Calculated properties

Within SevenNet-l3i5 (machine-learned potential), GeO6SnZn2 (R3, #146) (remark: without LO-TO splitting) is found to have a highest optical phonon frequency at Γ of 658 cm-1.
magnesium metasilicate (C2/m, #12) was studied in DFT (PBEsol) (remark: without LO-TO splitting), where its highest optical phonon frequency at Γ equals 992 cm-1. When MgSiO3 (R-3) is measured, the highest zone-centre phonon is 802 cm⁻¹ (powder, 293 K, Raman spectroscopy).
Within DFT (PBEsol), B2 cobalt monoaluminide (remark: without LO-TO splitting) is found to have a highest optical phonon frequency at Γ of 340 cm-1.
Within DFT (PBEsol), Cd2MgS4Zn (Pm, #6) (remark: without LO-TO splitting) is found to have a highest optical phonon frequency at Γ of 334 cm-1.